- tetragonal Hf4IrAu (space group P4/mmm, tetragonal), +3% uniaxial deformation along [001], cell otherwise fixed: GGA-PBEsol (remark: without LO-TO splitting) highest zone-center phonon frequency 167 cm⁻¹
- cubic PtLiAgSb (space group F-43m, cubic): SevenNet-0 (machine-learned potential) (remark: without LO-TO splitting) highest zone-center phonon frequency 272 cm⁻¹
- hexagonal CaCuSb (space group P63/mmc, hexagonal): PET-OMat-S (machine-learned potential) (remark: without LO-TO splitting) highest zone-center phonon frequency 207 cm⁻¹
- trigonal Sr2SF2 (space group P-3m1, trigonal): GGA-PBEsol (remark: without LO-TO splitting) highest zone-center phonon frequency 284 cm⁻¹
- monoclinic Ca2AuGa3 (space group Cm, monoclinic), -0.8% [001] uniaxial strain: r²SCAN (remark: without LO-TO splitting) highest zone-center phonon frequency 217 cm⁻¹
- BaO4Br2 (space group Ccce): BLYP+D3(BJ) (remark: without LO-TO splitting) highest zone-center phonon frequency 690 cm⁻¹
- tetragonal CaCuMgSi2 (space group I-4m2, tetragonal): PET-MAD-S 1.6 (machine-learned potential) (remark: without LO-TO splitting) highest zone-center phonon frequency 427 cm⁻¹
- chalcopyrite AISe, under biaxial strain of +1% in the (110) plane: HSE (remark: without LO-TO splitting) highest zone-center phonon frequency 206 cm⁻¹ [expt.: unstrained AgInSe2 (I-42d): highest zone-centre phonon 219 cm⁻¹ (single crystal, polarised far-infrared reflectivity at room temperature)]
- tetragonal BaCdAsH (space group P4/nmm, tetragonal), in the BaMgAsH lattice: PET-MAD-S 1.6 (machine-learned potential) (remark: without LO-TO splitting) highest zone-center phonon frequency 803 cm⁻¹
- triclinic C2BrNO (space group P-1, triclinic): rVV10 (remark: without LO-TO splitting) highest zone-center phonon frequency 2211 cm⁻¹
- SiGe7 (space group P-4m2), at 8 GPa: Tersoff (force field) (remark: without LO-TO splitting) highest zone-center phonon frequency 479 cm⁻¹
- L21 VNi2Ga: r²SCAN (remark: without LO-TO splitting) highest zone-center phonon frequency 228 cm⁻¹
- Cd3Hg3Se2S4 (space group Cm): r²SCAN (remark: without LO-TO splitting) highest zone-center phonon frequency 280 cm⁻¹
- GaSn3C3N (space group Pm): HSE (remark: without LO-TO splitting) highest zone-center phonon frequency 718 cm⁻¹
- hexagonal TaNiCo (space group P63/mmc, hexagonal): MACE-MPA-0 (machine-learned potential) (remark: without LO-TO splitting) highest zone-center phonon frequency 244 cm⁻¹
- monoclinic YScGe2O7 (space group C2, monoclinic), -2.4% biaxial (001) strain at constant perpendicular cell length: MACE-MPA-0 (machine-learned potential) (remark: without LO-TO splitting) highest zone-center phonon frequency 864 cm⁻¹
- orthorhombic Cu2CdPbS2Se2 (space group Fmm2, orthorhombic): SevenNet-l3i5 (machine-learned potential) (remark: without LO-TO splitting) highest zone-center phonon frequency 269 cm⁻¹
- CsCl-type rhodium aluminide, +2% [110] uniaxial strain: HSE (remark: without LO-TO splitting) highest zone-center phonon frequency 296 cm⁻¹
- Cd3Al2Te6 (space group R3), on the lattice of Zn3Al2Te6: GGA-PBEsol (remark: without LO-TO splitting) highest zone-center phonon frequency 320 cm⁻¹
- rhombohedral ordered In0.5Ga2.5BAs4 (space group R3m, rhombohedral): MACE-MPA-0 (machine-learned potential) (remark: without LO-TO splitting) highest zone-center phonon frequency 427 cm⁻¹
- triclinic magnesium pyrovanadate (space group P-1, triclinic), +1.6% [100] uniaxial strain: r²SCAN (remark: without LO-TO splitting) highest zone-center phonon frequency 1034 cm⁻¹
- TlAt (space group Fm-3m): PET-MAD-S 1.6 (machine-learned potential) (remark: without LO-TO splitting) highest zone-center phonon frequency 38 cm⁻¹
- orthorhombic Bi4O4TeS (space group Cmmm, orthorhombic): r²SCAN (remark: without LO-TO splitting) highest zone-center phonon frequency 468 cm⁻¹
- orthorhombic Sc4P3S (space group Cmmm, orthorhombic): GGA-PBEsol (remark: without LO-TO splitting) highest zone-center phonon frequency 350 cm⁻¹
- trigonal Sn2PtSe6 (space group P-31m, trigonal), +1.5% biaxial (0001) strain at constant perpendicular cell length: rVV10 (remark: without LO-TO splitting) highest zone-center phonon frequency 206 cm⁻¹
- CoRh2Ir (space group I-4m2): r²SCAN (remark: without LO-TO splitting) highest zone-center phonon frequency 247 cm⁻¹
- tetragonal RuTi2 (space group I4/mmm, tetragonal): PET-OMAD-S (machine-learned potential) (remark: without LO-TO splitting) highest zone-center phonon frequency 342 cm⁻¹
- SrCu2O2 (space group I41/amd): r²SCAN (remark: without LO-TO splitting) highest zone-center phonon frequency 609 cm⁻¹
- K3TeO3F3 (space group R3): GGA-PBEsol (remark: without LO-TO splitting) highest zone-center phonon frequency 757 cm⁻¹
- MnCo (space group Pmma), at 4 GPa: HSE12 (remark: without LO-TO splitting) highest zone-center phonon frequency 334 cm⁻¹
- trigonal ordered W0.75Mo0.25S0.75Se1.25 (space group P3m1, trigonal), pressurized to 1.5 GPa: rVV10 (remark: without LO-TO splitting) highest zone-center phonon frequency 399 cm⁻¹
- orthorhombic iodine(III) fluoride (space group Cmc21, orthorhombic): rVV10 (remark: doubtful: the cell's symmetry or starting geometry may have kept it from a lower structure; without LO-TO splitting) highest zone-center phonon frequency 538 cm⁻¹